crystal; symmetry; theory; result; measured
trigonal WMoTe₂Se₂; P3m1; r²SCAN shifted to the HSE06 gap + spin-orbit coupling; "computed E_onset − Eg 0.87 eV; direct absorption edge (α = 10 μm⁻¹) 1.65 eV; direct absorption coefficient at 589 nm 24 per μm; limiting efficiency of a 0.5-micrometre-thick solar cell based on the direct absorption spectrum 5.7 %"; -
rhombohedral Ra₄YIr₃O₁₂; R3̄m; r2SCAN; "Vzz at the Y nucleus 1.34 ×10²¹ V/m²; EFG asymmetry parameter η at the Y site 0.00"; -
monoclinic HgPuV₂O₈; C2/m; r²SCAN+U; "mercury 5d occupation number per atom 9.7; occupied Hg 5d band center relative to the valence band maximum -5.35 eV; plutonium 6d occupation number per atom 1.3; occupied Pu 6d band center relative to the valence band maximum -3.57 eV; plutonium 5f occupation number per atom 4.7; occupied Pu 5f band center relative to the valence band maximum -1.36 eV"; -
monoclinic Au₃In₂Sn₂; C2/m; r2SCAN; computed electronic band gap 0.00 eV; -
tetragonal ScMg₈; I4/mmm; r2SCAN; electronic DOS at the Fermi energy 0.49 per eV per atom; -
tetragonal La₂Rh₄Sn₃Bi; P4̄m2; r2SCAN; "modulus of the bismuth nuclear quadrupole coupling e²Qq/h 334 MHz; highest Bi NQR frequency 55.6 MHz"; -
orthorhombic Zr₂RhZn; Amm2; r2SCAN; "CIE L* 79; a* coordinate in CIELAB color space 1; b* (CIELAB color) 7; C*ab 7"; -
cubic HfCo₄Ir; F4̄3m; r2SCAN; "Co–Co nearest-neighbor distance 2.38 angstrom; NN Co–Ir separation 2.79 angstrom; NN Hf–Co separation 2.79 angstrom"; -
monoclinic InRuO₄; P2₁/c; r²SCAN + spin-orbit coupling; "MAE density 0.69 MJ/m³; E_MAE 0.30 meV per magnetic atom"; -
tetragonal CmZnAsO; P4/nmm; r2SCAN; cell volume per atom 17.9 Å3/atom; -
Mg4MnNb3N8; R-3m; r2SCAN; "C_abs/V of a small sphere in water (400–700 nm) 9.8 μm²/μm³; C_abs/V of a small sphere in water (700–1350 nm) 16 μm²/μm³"; -
orthorhombic Fe₃Sn; Pmmn; r2SCAN; cell volume per atom 14.2 Å3/atom; Fe3Sn (P63/mmc): volume 13.98 Å³/atom (diffraction)
RbAuF2; P63/mmc; r²SCAN shifted to the HSE06 gap + spin-orbit coupling; "refractive index extrapolated to infinite wavelength 1.58; clamped-ion dielectric permittivity ε(∞) 2.49; RI at 589 nm 1.60; Δn (long-wavelength limit) 0.033; Δn(589 nm) 0.046; Abbe number Vd 32"; -
triclinic C₂₈H₃₈Cl₂Cu₂N₂P₂PtS₂; P1̄; r²SCAN+rVV10; electron band mass 2.90 mₑ; -
tetragonal Ta₄SeS; P4mm; r²SCAN+rVV10; "mean Bader effective charge QB of Ta 0.54 e; mean Bader effective charge QB of Se -0.96 e; mean Bader effective charge QB of S -1.19 e"; -
triclinic C₉H₇N₃OS; P1̄; r²SCAN+rVV10; "electron DOS effective mass 8.4 mₑ; Nc at 300 K 6.1e+20 cm⁻³; energy separation between the two lowest conduction bands 0.12 eV; valence-band hole effective mass 7.6 mₑ; hole DOS effective mass 7.0 mₑ; valence-band effective DOS at 300 K 4.7e+20 cm⁻³"; -